Simulation summary

crystal & symmetry & case & observed & method & remark & calculated energy band gap [eV] \\
\hline
V7Ni & I4/mmm & - & - & PBEsol+DMFT & - & 0.00 \\
C5BCl2MnO5 & Fdd2 & at 1 GPa & - & HSE06+D3 & - & 5.05 \\
Hg3Zn4S5Se2 & R3m & - & - & HSE06 & - & 0.71 \\
PbCd2SeTe2 & I4/mmm & - & - & PBEsol & - & 0.00 \\
KAlSeTe & Cc & - & - & LDA & - & 2.38 \\
MnAu6Ag2 & C2/m & -2.4% biaxial strain in the (100) plane & - & HSE06 & - & 0.00 \\
NiPdSn2 & P21/m & - & - & HSE12s & - & 0.00 \\
HfN & P63/mmc & started as P63/mmc & HfN (Fm-3m): band gap 0 eV (a metal, no gap) & SOGGA11 & - & 0.00 \\
MgMnSn2O6 & R3 & - & - & r2SCAN & - & 0.95 \\
Mg2CdSnSe4 & Fmmm & - & - & HSE06 & - & 0.00 \\
TaCoNi2 & Amm2 & - & - & r2SCAN & - & 0.00 \\
Cs2InBiI6 & R3 & on the lattice of Rb2InBiI6 & - & HSE12s & - & 1.04 \\
Na2Ga2SeTe3 & Fmm2 & +2.4% biaxial strain in the (010) plane & - & LDA & - & 0.33 \\
PbZnSe2 & I-42d & - & - & HSE06@PBE & - & 1.54 \\
Mn2NiGe & P4/mmm & - & - & PBEsol+DMFT & - & 0.00 \\
CuAgCdGeSe2Te2 & P1 & +2% uniaxial strain along [010] & - & HSE06 & - & 0.63 \\
In2Cu2Hf2Se5S & Pm & +1.5% uniaxial strain along [100] & - & PBEsol & doubtful: the gap is so narrow that the bands may be crossed or inverted & 0.06 \\
Sr5Bi2OTe & P4/mmm & - & - & r2SCAN & - & 1.18 \\
fcc Ar & Fm-3m & - & band gap 14.16 eV (limit of the j=3/2 exciton series) & r²SCAN+D3(BJ) & - & 9.58 \\
Rh3NiAl6 & Amm2 & at 12 GPa & - & r2SCAN & - & 0.00 \\
Mg5Zr3 & I4/mmm & -4.5% biaxial strain in the (001) plane & - & HSE06 & - & 0.00 \\
ordered SnS0.5Se1.5 & C2/m & C2/m order with 39% unlike pairs & - & v2-sregTM & - & 1.73 \\
WZr2Mo2C5 & R3m & - & - & r2SCAN & - & 0.00 \\
C5H5FIN & P21/m & - & - & r²SCAN+D3(BJ) & - & 2.33 \\